Computed values

Crystal  Space group  System  Theory  Remark  Result  lab value
3R-InSe  -  Ir substituting for Se (IrSe) (site 1 of 2), 12.5% Ir  TASK  -  calculated widest DOS gap near the Fermi level E_F 0.429 eV; calculated energy gap between occupied and unoccupied states 0.000 eV  undoped InSe (R3m): band gap 1.26 eV (300 K, Photoluminescence)
CsNaC₂  Pbcm  neutral C vacancy (VC) (5-fold site), 32-atom cell, from the pure elements  DFT (LDA)  doubtful: it includes the strain energy of another functional's geometry  E_form 3.55 eV  -
Co₄Pd (112̄0) surface  R3̄m  8.9 Å film  hybrid DFT (HSE06)  doubtful: the cells may be in different spin or electronic states, so their differences needn't come from the stated change  net spin moment 1.66 μ_B/atom  -
Ag₂Cr₂SiS₆  C2/m  Br substituting for S (BrS) (3-fold site), 1 in 18  DFT (r2SCAN)  not the ground state  total spin moment per cell 17 μ_B; largest on-site spin moment 2.766 μ_B  -
Hf₃SnS₈  P2/m  nanosheet, 1 layer  rev-vdW-DF2  -  ionization energy 6.69 eV  -
scheelite-type BaWO4  I41/a  Ni substituting for W, 1 in 8  hybrid DFT (HSE06)  -  energy of substitution 11.41 eV  -
NbV5IrAu  Pmm2  -  SOGGA  -  mean density of states in a window of roughly ±0.4 eV centred on E_F 1.070 states/eV per atom; mixing energy relative to V₆IrAu and Nb₆IrAu in the Pm3̄ structure 32.09 meV per atom  -
Ba2VSe3S  P21  -  DFT (PBEsol)  -  formation energy per atom -1.51 eV/atom  -